GFN1-xTB (tight binding) predicts that AlB5P6 (space group #189) (pressure: 6 GPa) has a volume of 14.8 Å³ per atom.
DFT (PBE) gives CuAu-ordered InGaSb2 (space group P-4m2) a volume of 33.2 Å³ per atom.
r2SCAN meta-GGA gives rutile tungsten(IV) oxide (space group #136) a volume of 11.0 Å³ per atom. Experimentally, WO2 (P21/c) has a volume of 11.09 Å³/atom (diffraction).
PBE+D3(BJ) gives Ga4Te2SeS (space group P3m1) (+1.2% biaxial strain in the (0001) plane) a volume of 26.8 Å³ per atom.
SCAN predicts that CrAlHfN3 (space group I4mm) (remark: doubtful: the cell isn't fully relaxed) has a volume of 9.6 Å³ per atom.
DFT (PBE) predicts that AgCuNiPd (space group #8) has a volume of 14.1 Å³ per atom.
DFT (PBE) gives AsB2N (space group #115) (uniaxially strained by -1.5% along [001]) a volume of 9.6 Å³ per atom.
rev-vdW-DF2 predicts that tungsten(IV) sulfide (space group #186) has a volume of 17.7 Å³ per atom. As measured, WS2 (R3m) has a volume of 17.74 Å³/atom (diffraction).